| formula | space group | functional | remark | V/N [A^3/atom] | experiment |
|---|---|---|---|---|---|
| triclinic Fe₂PbKI₈ | #1 | r2SCAN+U+rVV10 | - | 42.0 | - |
| CuSc2NpO8 | C2/m | r2SCAN+U | Its Cu is formally divalent, but has no moment here. Opposed spins weren't tried, and may lie lower and have a far wider gap, so this state and its values may be false | 12.2 | - |
| tetragonal Ni₄Y₂GeSb₃ | #115 | DFT (r2SCAN) | - | 18.2 | - |
| SrPd5In7 | Imm2 | DFT (r2SCAN) | - | 20.2 | - |
| orthorhombic FeZr₄Se | #62 | DFT (r2SCAN) | - | 19.6 | - |
| orthorhombic SnY₂La | #63 | DFT (r2SCAN) | - | 32.8 | - |
| orthorhombic BaAgTl₂Br₅ | #36 | r2SCAN+rVV10 | - | 31.9 | - |
| BaCdSbH | P4/nmm | r2SCAN+rVV10 | - | 25.0 | - |
| rhombohedral SnCd₂Li₄ | #166 | DFT (r2SCAN) | - | 18.5 | - |
| hexagonal Ni₂SrSi | #194 | DFT (r2SCAN) | - | 18.3 | - |
| Cs2PbZrO4 | Pmmn | DFT (r2SCAN) | - | 23.4 | - |
| AuNb4P2S20 | C2/c | r2SCAN+rVV10 | - | 22.4 | - |
| trigonal MoCeF₆ | #149 | r2SCAN+U | - | 16.6 | - |
| trigonal NiAg₂Rb₃Br₉ | #164 | r2SCAN+U+rVV10 | - | 29.2 | - |
| cubic PtFe₄Ta | #216 | DFT (r2SCAN) | - | 13.0 | - |
| monoclinic Pu₃UCe₂P₆ | #12 | DFT (r2SCAN) | - | 24.1 | - |
| monoclinic PtRh₂Mo₂ | #15 | DFT (r2SCAN) | - | 14.6 | - |
| Cs4ZnP2 | R-3m | r2SCAN+rVV10 | - | 41.8 | - |
| NaBaFe2F9 | P21/c | r2SCAN+U | - | 13.4 | volume 13.41 Å³/atom (diffraction) |
| monoclinic C₈H₁₀Cl₂N₆Zn | #15 | r2SCAN+rVV10 | - | 10.9 | - |
| tetragonal NiCsPS₄ | #140 | r2SCAN+rVV10 | - | 30.0 | - |
| Sc3AuGa2 | P4/mmm | DFT (r2SCAN) | - | 19.0 | - |
| triclinic C₁₂H₁₆N₂O₅ | #2 | r2SCAN+rVV10 | - | 8.5 | - |
| rhombohedral PrHAt₂ | #160 | r2SCAN+rVV10 | - | 30.6 | - |
| monoclinic C₁₆H₈Br₂O₄ | #15 | r2SCAN+rVV10 | - | 11.4 | - |
| trigonal NpAg₂Cs₃Br₉ | #164 | r2SCAN+U | - | 36.2 | - |
| orthorhombic Zn₂Na₃O₄ | #58 | DFT (r2SCAN) | - | 12.3 | - |
| monoclinic Fe₃OF₅ | #12 | r2SCAN+U | - | 11.8 | - |
| monoclinic NiCo₃ | #12 | DFT (r2SCAN) | - | 10.7 | - |
| CaMg9Rh2 | I41/amd | DFT (r2SCAN) | - | 21.2 | - |
| monoclinic CdBi₄S₇ | #8 | r2SCAN+rVV10 | - | 25.0 | - |
| monoclinic VTiNaF₆ | #15 | r2SCAN+U | - | 13.2 | - |